Calculated properties

| crystal | space group | method | remark | result | lab value |
|---|---|---|---|---|---|
| ScBrI₂ | #12 | rVV10 | - | lowest optical phonon at the zone centre (negative if imaginary) 34.43 cm⁻¹ | - |
| Y₆InBiC₂ | #225 | r2SCAN | - | density 6.184 g/cm³; mean distance to the nearest neighbour 2.658 Å; lattice constant a 9.818 Å; mean distance from C to its 6 nearest neighbours 2.455 Å | - |
| Pb3SnTe4 | C2/m | PBEsol | without LO-TO splitting | top optical phonon 109 cm⁻¹ | Sn0.25Pb0.75Te (alloy, Fm-3m): highest zone-centre phonon 35.7 cm⁻¹ (film, 300 K, infrared reflectivity) |
| Al5AsSb4 | R3m | PET-MAD-S 1.6 (machine-learned potential) | - | shear modulus (Hill average) 29.31 GPa; Young's modulus (Hill average) 74.38 GPa; elastic constant C11 96.40 GPa; elastic constant C12 34.50 GPa; elastic constant C13 27.95 GPa; elastic constant C33 109.1 GPa | - |